[r2SCAN meta-GGA] CaNiAs [P6_3/mmc]: volume = 19.3 Å³ per atom
[r2SCAN meta-GGA] K2PbO3 [Cmc2_1]: volume = 18.5 Å³ per atom [measured: K2PbO3 (P63/mcm): volume 15.87 Å³/atom (diffraction)]